PdHg [P4/mmm] (on the lattice of PdZn) was studied in DFT (PBEsol), where its mean nearest-neighbor separation equals 2.628 angstrom and its mean bond length between the Hg site and its 12 nearest neighbours equals 2.707 angstrom. GeSi7 [R3] (-3% biaxial strain in the (0001) plane) was studied in Tersoff (force field), where its mean atomic volume equals 18.0 Å³/atom. AuCu2 [P-3m1] was studied in PET-OMAD-S (machine-learned potential), where its formation energy per atom equals 0.05 eV/atom. cesium strontium chloride [Cm] (-1.5% uniaxial strain along [100]) was studied in DFT (PBEsol), where its calculated smallest valence-to-conduction band gap at the same k-point equals 5.142 eV. Na2CdGeO4 [Pmm2] was studied in DFT (PBEsol) (remark: without LO-TO splitting), where its highest optical phonon frequency at Γ equals 596 cm^-1. In2PI [P-6m2] (at 2 GPa) was studied in rev-vdW-DF2, where its mean atomic volume equals 34.0 Å³/atom. When Sn (Fd-3m) is measured, the volume is 34.19 Å³/atom (diffraction). Within PET-OMAD-S (machine-learned potential), alpha-tin [Fd-3m] is found to have a mean atomic volume of 34.8 Å³/atom. Within PBE+D3(BJ), BiIn2GaSe6 [R3] (+3.6% shear strain between [11-20] and [0001]) is found to have an electron effective mass m* of 0.24 mₑ.